{"formula": "Ga2Te2Se", "sg": "Cc", "case": "temperature: 300", "xc": "r2SCAN+rVV10", "c-axis lattice thermal conductivity at 300 K from the Boltzmann transport equation with r2SCAN [W/mK]": 3.84}
{"formula": "Ag2TeSe2", "sg": "C2/m", "case": "(20-1) surface", "xc": "r2SCAN+rVV10", "surface energy σ [J m⁻²]": 0.41}
{"formula": "VMg4O5", "sg": "I4/m", "xc": "DFT (r2SCAN)", "mean free path above which phonons carry half of the heat at 300 K (Boltzmann transport, r²SCAN) [nm]": 67.8, "τ_4ph⁻¹/τ_tot⁻¹ for heat-carrying modes (r2SCAN-BTE, T = 300 K) [%]": 6.0}
{"formula": "strontium manganese trioxide (SrMnO3)", "sg": "Pm-3m", "lab value": "ordered moment 2.6 μB (for Mn, 77 K, neutron diffraction)", "xc": "r2SCAN+U", "site magnetic moment (max.) [μ_B]": 2.51, "saturation magnetic polarisation Js [T]": 0.00, "energy advantage of parallel spin alignment over the best alternative arrangement [meV per magnetic atom]": -75}
{"formula": "Be2PN3", "sg": "Cmc21", "xc": "strained cells' levels (r2SCAN, without spin-orbit coupling)", "deformation potential E_def of the valence band [eV]": 2.1}
{"formula": "HgCd2O3", "sg": "R-3m", "xc": "hybrid DFT (HSE06)", "calculated Eg^dir [eV]": 1.54, "calculated band gap including spin-orbit coupling [eV]": 1.38, "crystal density [g/cm³]": 8.62, "energy relative to the most stable decomposition products [meV atom⁻¹]": 11}
{"formula": "TiGe2O6", "sg": "C2/c", "xc": "Boltzmann equation in r2SCAN", "coherence fraction κC/(κP + κC) at 300 K from r2SCAN BTE calculations [%]": 13.75, "ratio of maximum to minimum directional lattice thermal conductivity at 300 K from the Boltzmann transport equation with the r2SCAN functional": 1.96, "r2SCAN BTE phonon thermal conductivity κph in the direction of poorest heat conduction at 300 K [W/mK]": 2.48, "average phonon linewidth-to-frequency ratio at 300 K from the Boltzmann transport equation with r2SCAN [%]": 2.74, "average lattice thermal conductivity at 300 K (r2SCAN) [W/mK]": 3.36}
{"formula": "AuMn", "sg": "P4/mmm", "lab value": "ordered moment 4.6 μB (CsCl type, tetragonally distorted at room temperature, for Mn, extrapolated to 0 K)", "xc": "DFT (r2SCAN)", "site magnetic moment (max.) [μ_B]": 4.21, "saturation magnetic polarisation Js [T]": 0.00, "magnitude of the spin polarisation of the Fermi-level density of states [%]": 0.00, "energy advantage of parallel spin alignment over the best alternative arrangement [meV per magnetic atom]": -114}
{"formula": "Re2WB", "sg": "Cmcm", "xc": "DFT (r2SCAN)", "crystal density [g/cm³]": 18.71, "energy relative to the most stable decomposition products [meV atom⁻¹]": -23, "cohesive energy of the solid [eV/atom]": 7.56, "density of states at the Fermi level [per eV per atom]": 0.43}
{"formula": "Nd3As2Se(010) slab", "sg": "Immm", "xc": "DFT (r2SCAN)", "surface energy σ [J m⁻²]": 0.66}
{"formula": "Ti6N5", "sg": "C2/m", "xc": "DFT (r2SCAN)", "bulk modulus B [GPa]": 247}
{"formula": "low-temperature germanium disulphide", "sg": "Fdd2", "xc": "a photodiode's simulation (drift-diffusion, with HSE06's gap and AMSET on r2SCAN's bands)", "photodiode 3 dB bandwidth [GHz]": 0.67, "efficiency-bandwidth product [GHz]": 0.67, "saturation current density J_sat [A/cm²]": 27.7, "quantum efficiency η at λ = 248 nm [%]": 100}
{"formula": "Th4Os2Br3", "sg": "P-3m1", "xc": "vdW-DF-cx", "atomic volume [Å³ per atom]": 29.4}
{"formula": "Ba5Bi2O2", "sg": "P4/mmm", "xc": "r2SCAN with the gap of HSE06, with independent particles", "max. principal optical refractive index extrapolated to zero photon energy": 3.00, "Wemple–DiDomenico oscillator energy [eV]": 2.5}
{"formula": "hexagonal Bi2Ge2Te5", "xc": "hybrid DFT (HSE06)", "calculated Eg^dir [eV]": 0.93}
{"formula": "MoWB(110) slab", "sg": "Fmmm", "xc": "DFT-PBEsol", "surface energy σ [J m⁻²]": 3.63}
{"formula": "TaAuSr2O6", "sg": "P21/m", "xc": "G0W0 from r2SCAN", "calculated direct–fundamental quasiparticle gap difference (G₀W₀, electron–hole interaction neglected) [eV]": 0.00}
{"formula": "cubic Laves phase Ni2Hf", "xc": "DFT (r2SCAN)", "formation energy from the elements [eV/atom]": -0.46}
{"formula": "GaInO3 II", "xc": "a model fitted to full electron-phonon transport (PBEsol, on bands fitted to HSE06's)", "optimal orientation-averaged n-type S²σ from a model fitted to full e-ph matrix elements [μW/(cm K²)]": 4.4}
{"formula": "Zr5GaSb3", "sg": "P63/mcm", "case": "(0001) surface", "xc": "DFT (r2SCAN)", "surface energy σ [J m⁻²]": 1.46}
{"formula": "lead diselenide (PbSe2)", "sg": "P-3m1", "xc": "Meep, on r2SCAN", "WGP extinction ratio at 365 nm [dB]": 17.1, "WGP transmittance at 365 nm [%]": 62}
{"formula": "Mg2GeO4", "sg": "Fd-3m", "lab value": "bulk modulus 179 GPa (spinel, single crystal, 298 K, adiabatic)", "xc": "r2SCAN+rVV10", "bulk modulus B [GPa]": 181}
{"formula": "Rh2ErSi2(104) slab", "sg": "I4/mmm", "xc": "DFT (r2SCAN)", "surface energy σ [J m⁻²]": 1.83}
{"formula": "monoclinic aluminum orthoniobate", "xc": "a fit to the RPA's screening (on r2SCAN's bands)", "inverse screening length [Å⁻¹]": 1.39}